Calculated properties

formula	symmetry	theory	remark	result	experiment
orthorhombic SnWO<sub>4</sub>	-	r²SCAN	-	bulk modulus 82 GPa	bulk modulus = 73.6 GPa (synchrotron powder XRD in a diamond-anvil cell)
orthorhombic Sc<sub>3</sub>AlC<sub>4</sub>	#71	a learned potential, harmonic, on a structure that the potential relaxed and DFT didn't	-	lowest optical phonon at Γ (negative if imaginary) by a learned potential 234 cm⁻¹; highest phonon at Γ without the LO shift by a learned potential 1042 cm⁻¹; lowest phonon among the waves that double the cell (negative if imaginary) by a learned potential 138 cm⁻¹; most imaginary phonon (negative, or 0 if there is none) by a learned potential 0 cm⁻¹; top of the phonon spectrum by a learned potential 1042 cm⁻¹; mean phonon frequency by a learned potential 421 cm⁻¹	-
paraguanajuatite (Bi<sub>2</sub>Se<sub>3</sub>)	-	r²SCAN+rVV10 with the gap of HSE06, with independent particles	-	film's extinction coefficient k at 193 nm 1.49; film's refractive index n at 193 nm 0.77	-
hexagonal LiAcBi(11-22)	#187	r²SCAN+rVV10	-	work function 2.9 eV	-
orthorhombic ThPd	#62	HSE06, intrinsic part, bands filled at 300 K	-	spin Hall conductivity in HSE06 499 ħ/e S/cm; spin Hall conductivity in HSE06 with the spin along its own flow 413 ħ/e S/cm	-
tetragonal Cu<sub>3</sub>FeS<sub>4</sub>	#121	r²SCAN	-	shear modulus 22 GPa; Young's modulus 61 GPa	-
HoNiCu4	Cmmm	r²SCAN	4f moments left out	magnetic moment 0.0 μB per atom	-
rhombohedral ZnGaAsS	#160	strained cells' stresses (r²SCAN+rVV10)	-	longitudinal modulus, as AMSET was given it 132 GPa	-